crystal; space group; system; functional; volume [Å³ per atom]; experiment
CoSi; Pnma; +1% uniaxial strain along [010]; SevenNet-0 (machine-learned potential); 11.8; -
Mo1 Nb2 Si6; #21; -; DFT-r2SCAN; 14.1; -
Cs1 Na1 S2 Zn1; #119; -; DFT-PBEsol; 24.8; -
Hf1 K2 Nb1 O6; #225; -; SCAN; 13.5; -
Hg1 Se1 Sn4 Te4; #107; -; optB88-vdW; 32.9; -
Ba1 Ge2 Ni1 Ru1; #22; -; vdW-DF3-opt1; 20.1; -
Mo1 Sn1 Ti2; #63; -; PET-OMat-S (machine-learned potential); 17.3; -
Bi1 K1 S2; #164; -; SCAN; 27.3; Bi1 K1 S2 (R-3m): volume = 27.18 Å³/atom (293 K, diffraction)